First-principles data

glaserite-type K$_{3}$HoV$_{2}$O$_{8}$ by PBE+U -> volume 17.1 Å³ per atom [experiment: volume 16.03 Å³/atom (293 K, diffraction)]
Ti3Al5 [Pmmm], -1% uniaxial strain along [100] by SevenNet-l3i5 (machine-learned potential) -> energy relative to the unstrained cell 0.413 meV/atom, uniaxial stress, positive in tension -0.801 GPa
Mg$_{2}$SnGeO$_{6}$ [R3, rhombohedral] by DFT (PBEsol) -> hole mass (harmonic mean over directions) 2.045 m_e
Cd$_{3}$HgZn$_{2}$Te$_{6}$ [P3m1, trigonal] by SCAN -> hole mass (harmonic mean over directions) 0.135 m_e
TiMo$_{3}$N$_{2}$ [Imm2, orthorhombic] by AM05 -> energy of formation -0.83 eV per atom
Ag4SrSe2I2 [P4/mmm] by DFT (PBEsol) -> density 5.890 g/cm³, mean distance to the nearest neighbour 2.741 Å, lattice constant a 4.625 Å, lattice constant c 12.27 Å, mean distance from the Ag site to its 2 nearest neighbours 2.553 Å
baddeleyite (zirconia) by r²SCAN+rVV10 (remark: doubtful: it includes the strain energy of another functional's geometry) -> energy relative to the fluorite structure -44.89 meV/atom
PtPdS$_{4}$, 2D sheet, -1.5% in-plane biaxial strain by DFT (PBEsol) -> electron affinity 5.08 eV
Hf$_{2}$Zr$_{2}$Se$_{3}$S$_{5}$, 2D sheet by HSE06 hybrid DFT -> calculated smallest direct gap 1.535 eV
In2GaYN4 [Pm], at 1.5 GPa by GLLB-SC (remark: doubtful) -> hole mass (harmonic mean over directions) 0.429 m_e
rhombohedral potassium niobate, -0.8% isotropic strain within the (0001) plane by DFT (PBE) (remark: doubtful) -> hole mass (harmonic mean over directions) 1.784 m_e
titanium orthosilicate [I$\bar{4}$, tetragonal] by DFT (PBEsol) (remark: doubtful) -> hole mass (harmonic mean over directions) 1.634 m_e